compound & space group & case & lab value & method & remark & result \\
\hline
orthorhombic ordered Cd0.5Zn0.5Se0.5Te0.5 & Pmm2 & (100) plane strained biaxially by -1.6% & - & DFT-PBE & - & lowest zone-centre optic mode frequency (negative when imaginary) 44.83 cm-1 \\
Ta3W2N5 & Amm2 & - & - & DFT (LDA) & - & volume 10.2 Å³ per atom \\
cubic Au-Pd-Sn compound Au2PdSn & Fm-3m & in the unit cell of Au2NiSn & - & DFT (LDA) & - & density of states within about 0.2 eV of the Fermi energy 0.371 states/eV per atom; mean Fermi speed 9.326 10⁵ m/s \\
B32 AlLi & - & at 12 GPa & - & DFT-r2SCAN & - & volume 13.4 Å³ per atom \\
rhombohedral ordered Bi2Se0.5Te2.5 & R-3m & - & - & optB88-vdW & - & volume 35.7 Å³ per atom \\
orthorhombic Ag-Cu-Ga-Sn compound Ag5CuGaSn & Pmm2 & +0.75% [100] uniaxial strain & - & CHGNet 0.3.0 (machine-learned potential) & - & volume 17.8 Å³ per atom \\
rhombohedral Mg2AsBr & R3m & at 4 GPa & - & vdW-DF-cx & - & volume 25.8 Å³ per atom \\
orthorhombic lead tin titanium oxide Pb3SnTi2O9 & Cmmm & - & - & MACE-MPA-0 (machine-learned potential) & - & volume 13.0 Å³ per atom \\
monoclinic ordered Zr0.25Ti0.75Si & Pm & - & - & PET-OMat-S (machine-learned potential) & - & lowest zone-centre optic mode frequency (negative when imaginary) 159.4 cm-1 \\
monoclinic ordered In0.25Ga0.5Al0.25As & Cm & -0.75% [001] uniaxial strain & - & PET-OMat-S (machine-learned potential) & - & E_strained − E_unstrained 0.378 meV/atom; stress along the uniaxial loading direction (positive for tension) -0.653 GPa \\
Pb3ZrTi2O9 & Pm & -0.5% uniaxial strain along [010] & - & DFT-PBEsol & - & E_strained − E_unstrained 0.160 meV/atom; stress along the uniaxial loading direction (positive for tension) -0.709 GPa \\
PdCu5Sn6 & P-3m1 & - & - & AM05 & - & ΔEf -0.15 eV atom⁻¹ \\
orthorhombic potassium tin arsenide K2SnAs2 & Ibam & - & - & DFT-PBEsol & - & ΔEf -0.39 eV atom⁻¹ \\
cubic Yb-Au-In compound YbAu2In & Fm-3m & - & - & TPSS & - & density of states within about 0.2 eV of the Fermi energy 0.369 states/eV per atom; mean Fermi speed 10.02 10⁵ m/s \\
trigonal Fe-Co-Mn compound Fe3CoMn2 & P3m1 & - & - & BLYP & - & computed band-gap energy 0.00 eV \\
tetragonal tin oxide SnO2 & P42/mnm & in the unit cell of IrO2 & - & DFT-PBEsol & - & average nearest-neighbor distance ⟨dNN⟩ 1.934 angstrom; mean Sn-site bond distance (CN = 6) 1.975 angstrom \\
Sb2Te3 & - & sheet, +1.5% biaxial strain in its plane & - & HSEsol & - & computed band-gap energy 0.84 eV \\
orthorhombic hafnium tin oxide HfSn3O8 & Pmmm & at 4.5 GPa & - & DFT-PBEsol & - & lattice constant a 3.526 angstrom; b 5.038 angstrom; c-axis lattice parameter 7.197 angstrom; mass density 8.604 g/cm³; average nearest-neighbor distance ⟨dNN⟩ 2.170 angstrom; distance from oxygen to the closest atom in its first coordination shell 2.169 angstrom \\
ordered W0.5Mo0.5S2 & - & 2D slab, uniaxial strain of +3% in the sheet plane, transverse to the shortest primitive vector & - & TPSS & - & IP 5.83 eV \\
NiI2 & - & sheet & - & DFT-r2SCAN & - & electron affinity χ 4.63 eV \\
tetragonal ordered Ba0.5Ca0.5TiO3 & I4mm & - & - & rigid-ion Morse (force field) & doubtful: it relaxed to a cell whose proportions differ from the given one's by over 8% & incompressibility 168 GPa \\
monoclinic ordered Mg0.25Cd0.5Zn0.25O & Pm & - & - & DFT-PBE & - & ΔEf -1.49 eV atom⁻¹ \\
TaSi3C4 & Cm & +1.5% biaxial strain in the (100) plane, other dimensions held & - & DFT-PBE & - & average nearest-neighbor distance ⟨dNN⟩ 1.802 angstrom; distance from tantalum to the closest atom in its first coordination shell 2.179 angstrom; largest Ta–ligand distance in the first coordination shell 2.741 angstrom \\
orthorhombic VOCl & Pmmn & (001) plane strained biaxially by -0.8% & VOCl (Pmmn): a = 3.3, b = 3.78, c = 7.91 Å (diffraction, on the paper's own axes); unstrained VOCl (Pmmn): density 3340 kg/m³ (298 K) & r2SCAN+D3(BJ) & - & lattice constant a 3.294 angstrom; b 3.720 angstrom; c-axis lattice parameter 7.922 angstrom; mass density 3.503 g/cm³; average nearest-neighbor distance ⟨dNN⟩ 2.090 angstrom; distance from chlorine to the closest atom in its first coordination shell 2.364 angstrom \\